Q: What does PET-MAD-S 1.6 (machine-learned potential) give for TiLi2F6 (space group P-31m, no. 162) ([0001], [1-100] shear strain component = +3.38%)?
A: The strain energy per atom is 1.802 meV/atom and the τ is 1.693 GPa.

Q: What does PBEsol+D4 give for BiAgF4 (space group P4/mmm, no. 123)?
A: The atomic volume is 14.8 A^3/atom.

Task: estimate the PET-OMAD-S+D3(BJ) (machine-learned potential) result for Ga5Al2SbAs6 (space group R3m).
Answer: formation energy from the elements -0.25 eV atom⁻¹

As measured, unstrained CdS (wurtzite, P63mc) has a band gap of 2.45 eV.
Q: What does HSE06 give for wurtzite CdS (space group P63mc) (+2% uniaxial strain along [0001], other dimensions held)?
A: The theoretical smallest direct gap is 2.131 eV.

Task: estimate the HSE06 result for RbGaPH (space group P63mc) (on the lattice of RbAlPH).
Answer: theoretical bandgap energy 2.58 eV

Q: What does MACE-MPA-0 (machine-learned potential) give for Mo2WZr (space group Fm-3m, no. 225)?
A: The formation energy from the elements is -0.01 eV atom⁻¹.

Task: estimate the PBEsol result for SrBaO4 (space group Cmmm, no. 65) (biaxially strained by -0.5% in the (100) plane) (remark: without LO-TO splitting).
Answer: highest Γ-point phonon frequency 935 cm-1

Task: estimate the PBEsol result for AgGa2Ge (space group P4/mmm).
Answer: near-Fermi-level density of states (DOS, window half-width ≈ 0.2 eV) 0.359 states/eV per atom, polycrystalline shear modulus in the Voigt-Reuss-Hill approximation 8.90 GPa, modulus of elasticity (Hill average) 25.72 GPa, elastic tensor component C11 84.91 GPa, elastic tensor component C12 74.28 GPa and elastic tensor component C13 69.45 GPa

Task: estimate the HSE06 result for InMg2 (space group P-62m, no. 189) (remark: doubtful).
Answer: near-Fermi-level density of states (DOS, window half-width ≈ 0.2 eV) 0.268 states/eV per atom

Q: What does r2SCAN give for Al2W3MoTi6 (space group I4mm, no. 107)?
A: The ρ_calc is 8.517 g/cm^3, the mean nearest-neighbor separation is 2.707 Å, the lattice parameter a is 4.565 Å, the c-axis length is 18.50 Å, the average nearest-neighbor distance around Mo (CN = 14) is 2.927 Å and the average nearest-neighbor distance around W (CN = 14) is 2.925 Å.

Measurements on unstrained Pd (Fm-3m) find a volume of 14.71 Å³/atom (diffraction).
Task: estimate the GFN1-xTB (tight binding) result for Pd (biaxially strained by +1.5% in the (111) plane).
Answer: atomic volume 16.0 A^3/atom

Q: What does r2SCAN give for TiCa6O8 (space group Fm-3m, no. 225)?
A: The harmonic average of the effective mass of holes over crystal directions is 1.283 m_0.

Q: What does r2SCAN give for Cs2Ag2TiTe4 (space group C222)?
A: The theoretical smallest direct gap is 1.456 eV.

Q: What does PBEsol give for P2Se5 (space group Fdd2)?
A: The theoretical bandgap energy is 1.21 eV.

Task: estimate the LDA (VWN) result for Ag2Au2CaBa (space group P-3m1, no. 164).
Answer: near-Fermi-level density of states (DOS, window half-width ≈ 0.2 eV) 0.303 states/eV per atom

Task: estimate the PBEsol result for Zn4SrBa (space group Imm2, no. 44).
Answer: formation energy from the elements -0.19 eV atom⁻¹

Q: What does r2SCAN give for Zn4MgS5 (space group I-4, no. 82) (remark: without LO-TO splitting)?
A: The highest Γ-point phonon frequency is 363 cm-1.

Task: estimate the PBEsol result for ZnCuTeF (space group P4/nmm).
Answer: near-Fermi-level density of states (DOS, window half-width ≈ 0.2 eV) 0.303 states/eV per atom, elastic tensor component C11 97.83 GPa, elastic tensor component C12 69.91 GPa, elastic tensor component C13 48.81 GPa, elastic tensor component C33 96.47 GPa and elastic tensor component C44 -7.54 GPa

Task: estimate the r2SCAN result for CaAl3Au4 (space group P4/mmm).
Answer: atomic volume 17.8 A^3/atom

Q: What does r2SCAN give for MoZr2Ta2P5 (space group P-6m2, no. 187)?
A: The atomic volume is 16.7 A^3/atom.

Q: What does HSEsol give for Au3Sr2Ge (space group R-3m, no. 166)?
A: The wavenumber of the lowest-lying optical phonon at the Brillouin zone centre (negative if imaginary) is 39.58 cm-1.

Q: What does PBE0 give for hexagonal BaBr2 (space group P-62m, no. 189) (+3% axial strain in the [1-100] direction)?
A: The theoretical smallest direct gap is 5.604 eV.

Task: estimate the SG4 result for ZnZr2ScN (space group P4/mmm, no. 123).
Answer: elastic tensor component C33 260.1 GPa, elastic tensor component C44 86.16 GPa, ν_VRH 0.228, isotropic aggregate V_P 6.616 km s⁻¹, speed of sound (shear waves, polycrystal) 3.926 km s⁻¹ and Debye characteristic temperature from elastic data 505.3 K

Task: estimate the LDA result for GaCdLiTe3 (space group Cm, no. 8) (remark: doubtful).
Answer: electron effective mass 0.12 m_0